Computed values

Q: What does PBE+D3 give for As2 Cl2 Ge1 Si1 (C2, no. 5)?
A: The computed smallest direct gap is 1.248 eV.

Task: estimate the PBE result for Ag1 Gd1 Pb1 (P6₃/mmc, no. 194).
Answer: formation energy -0.39 eV/atom

Q: What does r²SCAN give for Nb1 O6 Pb2 Sn1 (P4/mmm, no. 123)?
A: The density of states within about 0.2 eV of the Fermi level is 0.496 states/eV per atom.

Task: estimate the PBEsol result for HfTiSiGeO8 (I-4m2) (on the lattice of HfZrSiGeO8) (remark: doubtful).
Answer: electron effective mass 3.34 m_e

Q: What does PBE+U give for Al1 Bi3 Eu3 (Cmce, no. 64)?
A: The volume is 36.1 Å³/atom.

Q: What does PBE give for Li2 O6 Os1 Ta1 (R3, no. 146) (+2.4% (0001) biaxial strain)?
A: The volume is 10.9 Å³/atom.

Task: estimate the PBEsol result for Pd2 Se1 Te1 (P6̄m2, no. 187) (at a pressure of 1 GPa).
Answer: density of states within about 0.4 eV of the Fermi level 0.737 states/eV per atom

Q: What does PET-MAD-S 1.6 (machine-learned potential) give for Cl2 Cs1 In1 (Cmcm, no. 63) (+4.5% [100]/[001] shear strain)?
A: The energy relative to the unstrained cell is 0.590 meV/atom and the shear stress is 0.107 GPa.

Task: estimate the PBEsol result for ZnHgS2 (P-4m2).
Answer: lowest optical phonon at the zone centre (negative if imaginary) 41.52 cm⁻¹

Q: What does PBE give for As2 Ni1 (Fm3̄m, no. 225) (under uniaxial strain of +1.5% in the [110] direction)?
A: The volume is 16.9 Å³/atom.
Experiment gives unstrained As2 Ni1 (Pnnm) a volume of 16.29 Å³/atom (diffraction).

Task: estimate the HSEsol result for La1 O6 Sc2 Y1 (P4/mmm, no. 123) (fixed LaYAl₂O₆ cell).
Answer: computed smallest direct gap 3.813 eV

Task: estimate the MACE-MPA-0 (machine-learned potential) result for epsilon-Ti₂N (P4₂/mnm, no. 136) (-0.8% (001) biaxial strain).
Answer: energy relative to the unstrained cell 1.943 meV/atom and mean in-plane stress, positive in tension -3.214 GPa